DFT results

Within SCAN+rVV10, Sb2Ga2SSe5 [Cm, no. 8] (uniaxially strained by -0.75% along [001]) is found to have a calculated smallest direct gap of 0.754 eV. Within r2SCAN-L, Co2Al2Sn [P-3m1, no. 164] (lattice fixed to that of Co2Al2Ge) is found to have a density of states within about 0.2 eV of the Fermi level of 0.571 states/eV per atom. Within DFT (PBEsol), manganese monosulfide (MnS) [P42/mnm, no. 136] (lattice fixed to that of CdS) is found to have a magnetic moment of 2.50 μB/atom. Within SevenNet-l3i5 (machine-learned potential), Pb3CdBi [P21/m, no. 11] (remark: doubtful: it relaxed to a cell whose proportions differ from the given one's by over 8%) is found to have a lowest optical phonon at the zone centre (negative if imaginary) of 12.52 cm⁻¹. Within rVV10, C6N6O3 [P21] (at 4 GPa) is found to have an electron effective mass of 1.96 m_e. Within r2SCAN meta-GGA, elpasolite Cs2KCrF6 is found to have a density of 4.306 g/cm³, a mean distance to the nearest neighbour of 2.243 Å, a lattice constant a of 8.989 Å and a mean distance from the Cr site to its 6 nearest neighbours of 1.925 Å. Measurements on it find a = 9.004 Å (diffraction). Cs3RhF6 [C2/m, no. 12] (uniaxially strained by +2% along [010]) was studied in SevenNet-0 (machine-learned potential), where its energy relative to the unstrained cell equals 0.460 meV/atom and its uniaxial stress, positive in tension equals 0.324 GPa. Mn2Fe5Co [P3m1] was studied in MEAM (force field), where its bulk modulus equals 170 GPa. Within MS-PBEl, ScInCr2O8 [P-3m1, no. 164] is found to have a volume of 17.3 Å³/atom. Within DD-RSH-CAM, Mg4Zn4S7Se [P3m1] is found to have a calculated smallest direct gap of 3.790 eV. Within r2SCAN meta-GGA, copper(I) perrhenate (CuReO4) [I41cd, no. 110] is found to have a volume of 14.9 Å³/atom. NiAg4 [Immm, no. 71] was studied in HSE12, where its calculated band gap equals 0.00 eV.